Simulation summary

We ran PBE+D2 on Sc5AlN6 (P31m) and found that its calculated minimum direct band gap is 0.702 eV.
When AgCu2AuSn2 (I4mm) is calculated with PET-OMat-S (machine-learned potential), the lowest zone-center optical phonon frequency (negative if imaginary) is 49.63 cm^-1.
When AgZrS2 (R3m) is calculated with DFT-r2SCAN, the D(E) averaged from about 0.2 eV below to about 0.2 eV above EF is 0.399 states/eV per atom and the ⟨vF⟩ is 4.732 10⁵ m/s.
When Fe2PtNi9 (P4/mmm) is calculated with MACE-MPA-0 (machine-learned potential), the elastic stiffness constant C44 is 128.1 GPa, the Poisson's ratio (Voigt–Reuss–Hill average) is 0.301, the longitudinal wave velocity of the polycrystalline aggregate is 5.842 km s⁻¹, the aggregate shear-wave velocity VS is 3.117 km s⁻¹ and the elastic Debye temperature θD is 458.8 K.
We ran DFT-r2SCAN on B2 TiRu (Pm-3m) (at 6 GPa) and found that its D(E) averaged from about 0.2 eV below to about 0.2 eV above EF is 0.227 states/eV per atom and its ⟨vF⟩ is 7.646 10⁵ m/s.
We ran MACE-MPA-0 (machine-learned potential) on Mg2TiSnO6 (R3) (remark: without LO-TO splitting) and found that its ω_max(Γ) is 661 cm^-1.
Experiment gives unstrained InGaO3 (P63/mmc) a volume of 11.42 Å³/atom (diffraction). We ran DFT-PBEsol on InGaO3 (Cm) (uniaxial [001] strain of -1.6%) and found that its volume per atom is 12.0 Å3/atom.
We ran DFT-PBEsol on AgCd2AlS4 (Pmn21) (ε_biax = +1% in the (001) plane) and found that its longest S bond length in the first coordination shell is 2.548 angstrom and its relative change in the (001) interplanar spacing is -0.902 %.
We ran DFT-r2SCAN on Nb2CrSi6 (C222) and found that its D(E) averaged from about 0.2 eV below to about 0.2 eV above EF is 0.371 states/eV per atom.
When Sr2TiSnO6 (Fm-3m) (with the lattice vectors of Ba2TiSnO6) is calculated with DFT-PBEsol (remark: doubtful), the hole effective mass (harmonic mean over directions) is 1.115 m0.
When Ti3W3C2N4 (P3m1) is calculated with MACE-MPA-0 (machine-learned potential), the ΔEf is -0.82 eV/atom.
We ran DFT-PBEsol on Cd2MgTe3 (I-4m2) and found that its bulk modulus B0 is 40 GPa.
When InGaAl2S6 (R3) is calculated with DFT-PBEsol, the electron effective mass is 0.15 m0.
We ran LDA (VWN) on HfTa2C3 (P-3m1) (ε_biax = -2.4% in the (0001) plane) and found that its D(E) averaged from about 0.2 eV below to about 0.2 eV above EF is 0.286 states/eV per atom.
When La3Co13B2 (P6/mmm) is calculated with DFT-PBE, the ΔEf is -0.14 eV/atom.
When ordered Sr0.5Ca0.5O (Pnma) is calculated with DFT-PBEsol, the ΔEf is -2.84 eV/atom.
When HgMgSeTe (Pmm2) is calculated with DFT-PBEsol, the lowest zone-center optical phonon frequency (negative if imaginary) is 27.52 cm^-1.
Experimentally, FePd (P4/mmm) at ambient pressure has an ordered moment of 3.01 μB (for Fe, extrapolated from room temperature to 0 K, by neutron diffraction). When L10 iron palladium (P4/mmm) (under 5 GPa) is calculated with DFT-PBEsol, the D(E) averaged from about 0.2 eV below to about 0.2 eV above EF is 0.604 states/eV per atom, the ⟨vF⟩ is 4.794 10⁵ m/s, the spin polarization ratio near the Fermi energy is -56.78 % and the largest on-site spin moment is 2.837 μ_B.
When Fe3Ge (Pm-3m) is calculated with PET-OMat-S (machine-learned potential), the lowest zone-center optical phonon frequency (negative if imaginary) is 173.9 cm^-1.
When W2Mo2Se3Te5 (Pm) is calculated with PBE+D3(BJ), the d_min(Se–first shell) is 2.526 angstrom and the longest Se bond length in the first coordination shell is 2.672 angstrom.
We ran DFT-r2SCAN on Ag3VO3 (I-43m) and found that its magnetic moment is 0.00 Bohr magnetons per atom.
We ran PBE+D3(BJ) on WMoS3Se (P3m1) (uniaxial [0001] strain of -4.5%) and found that its strain energy is 10.32 meV/atom and its uniaxial stress σ (positive in tension) is -4.429 GPa.
In the lab, TiC (B1, Fm-3m) shows a formation enthalpy of -179.6 kJ/mol (298 K). When titanium monocarbide (P-6m2) is calculated with revPBE (remark: doubtful: it includes the strain energy of another functional's geometry), the ΔEf is -0.21 eV/atom.
When tetratantalum hafnium pentacarbide (C2/m) (strained +3% in shear between [010] and [001]) is calculated with LAK, the D(E) averaged from about 0.2 eV below to about 0.2 eV above EF is 0.256 states/eV per atom, the strain energy is 8.184 meV/atom and the shear stress is 7.563 GPa.
When BAlN2 (P3m1) is calculated with HSE06@PBE, the calculated band gap Eg is 5.52 eV.
We ran DFT-PBEsol on lead scandium niobate (Amm2) and found that its lowest zone-center optical phonon frequency (negative if imaginary) is 45.15 cm^-1.
When ordered TiSe0.25Te1.75 (P3m1) is calculated with rev-vdW-DF2, the ρ is 6.043 g/cm^3, the average nearest-neighbor distance ⟨dNN⟩ is 2.753 angstrom, the a-axis length is 3.709 angstrom, the c-axis lattice parameter is 26.84 angstrom and the avg. NN distance at the Ti site (6 neighbors) is 2.764 angstrom.
We ran PET-OMAD-S (machine-learned potential) on TiSiC2 (P63mc) (biaxially strained by +3% in the (0001) plane, cell otherwise fixed) and found that its strain energy is 26.16 meV/atom and its average in-plane stress (tensile positive) is 11.22 GPa.
When Ba3ZrTi2O9 (P4mm) (ε_biax = -2.4% in the (001) plane) is calculated with DFT-PBEsol, the calculated band gap Eg is 1.77 eV.
When CoCuAl (F-43m) is calculated with DFT-PBEsol (remark: doubtful), the volume per atom is 13.7 Å3/atom.
We ran revPBE on BC2P (Pmm2) and found that its volume per atom is 8.6 Å3/atom.
When sillimanite (Al2SiO5) (biaxially strained by +1.6% in the (100) plane, cell otherwise fixed) is calculated with MACE-MPA-0 (machine-learned potential), the strain energy is 6.811 meV/atom and the average in-plane stress (tensile positive) is 6.168 GPa.